Formula  Symmetry  Case  Functional  Result  measured
Si  -  -  DFT-LDA  isotropic Poisson ratio (VRH) 0.223; empirical Vickers hardness estimate 9.939 GPa; polycrystalline longitudinal elastic wave velocity v_l 8.798 km s⁻¹; polycrystalline transverse sound velocity 5.256 km s⁻¹; Θ_D (elastic) 642.6 K  Poisson's ratio = 0.28 (cubic), Vickers hardness = 11.7 GPa (175 g load), longitudinal speed of sound = 8.43 km/s (approximate, anisotropic), transverse speed of sound = 5.84 km/s (approximate), Debye temperature = 625 K (approximate value)
LaAl2BiO6  R32  -  DFT (PBE)  average volume per atom 11 Å3/atom  -
TiSiO4  C2221  using the GeSiO4 cell parameters  DFT (PBE)  m_e* 2.86 m_e  -
anti-Ruddlesden–Popper Ca4As2O  I4/mmm  -  DFT (PBEsol)  theoretical density 3.488 g cm⁻³; ⟨d_NN⟩ 2.551 Å; lattice parameter a 4.508 Å; c lattice constant 15.28 Å; ⟨d⟩ from the Ca site to its 2 NNs 2.514 Å  a = 4.537 Å
HfSiN2O  Cc  -  SevenNet-l3i5 (machine-learned potential)  softest optical mode frequency at q = 0 (negative if unstable) 109.5 1/cm  -
chalcopyrite AgInSe2  -  +1% (001) biaxial strain  DFT (PBEsol)  lattice parameter a 6.122 Å; c lattice constant 11.70 Å; theoretical density 5.764 g cm⁻³; ⟨d_NN⟩ 2.612 Å; shortest Ag nearest-neighbour distance 2.614 Å; maximum distance from Ag to its first-shell neighbors 2.614 Å  unstrained AgInSe2 (chalcopyrite, I-42d): a = 6.1, c = 11.645 Å (X-ray diffraction), density = 5.81 g/cm³ (X-ray)
Ca3ReH7  P63/mmc  -  PET-OMat-S (machine-learned potential)  softest optical mode frequency at q = 0 (negative if unstable) -105.4 1/cm  -
LaScO3  R-3c  at 4 GPa  DFT-LDA  m_e* 1.03 m_e  -
MgGeN2  P3m1  sheared by +6.75% between the [1-100] and [0001] axes  r2SCAN meta-GGA  energy difference ΔE with respect to the unstrained lattice 10.36 meV atom⁻¹; shear stress 4.129 GPa  -
KCu2NbSe4  Ama2  -  SCAN  calculated E_g (direct) 1.636 eV  -
Ta2O5  Cmmm  under uniaxial strain of +2% in the [010] direction, other dimensions fixed  PBE0+D3(BJ)  calculated E_g (direct) 4.965 eV  unstrained Ta2O5 (Amm2): band gap = 4.0 eV (powder, diffuse reflectance)
Zr3Si5C8  P-4  +1% biaxial strain in the (100) plane  MS2  m_e* 0.51 m_e  -
CsCl-type CoTi  -  -  DFT (PBE)  average volume per atom 13 Å3/atom  -
cubic perovskite PbSnO3  -  -  vdW-DF-C09  calculated E_g (direct) 1.665 eV  PbSnO3 (Fd-3m): band gap = 2.8 eV (powder, UV-vis diffuse reflectance)
Ca4Co5AsP4  Cmcm  -  DFT (PBE)  magnetization M 0.0 μB/atom  -
YBO3  Pm-3m  -  DFT (PBEsol)  average volume per atom 8 Å3/atom  YBO3 (Cmcm): volume = 10.89 Å³/atom (diffraction)
Sc2Fe17C3  R-3m  -  r2SCAN meta-GGA  D(E) averaged from about 0.4 eV below to about 0.4 eV above E_F 0.576 states/eV per atom; spin polarization near the Fermi level -6.27 %; maximum site-projected spin moment 2.794 μ_B  -
L10 NiFe  -  -  DFT (PBE)  magnetization M 1.6 μB/atom  Fe0.5Ni0.5 (alloy, Fm-3m): saturation moment per atom = 1.69 μB (experimental value quoted from Swartzendruber et al.)
NbWS4  Cm  +1.8% shear strain between [001] and [010]  PBE+D3(BJ)  ⟨d_NN⟩ 2.414 Å; shortest S nearest-neighbour distance 2.406 Å; maximum distance from S to its first-shell neighbors 2.464 Å  -
La3Sn  Pm-3m  -  DFT (PBE)  theoretical density 6.924 g cm⁻³; ⟨d_NN⟩ 3.567 Å; lattice parameter a 5.045 Å; ⟨d⟩ from the La site to its 12 NNs 3.567 Å  a = 5.125 Å (diffraction)
Sn2GeC  P3m1  -  DFT-LDA  average volume per atom 21 Å3/atom  -
SnSe  -  atomically thin sheet  r2SCAN meta-GGA  E_vac − E_CBM 3.3 eV  -
Ta5NbC6  P-6  P = 3 GPa  DFT (PBE)  D(E) averaged from about 0.4 eV below to about 0.4 eV above E_F 0.504 states/eV per atom  -
AgPtAu2  P-6m2  -  EAM (force field)  softest optical mode frequency at q = 0 (negative if unstable) 35.44 1/cm  -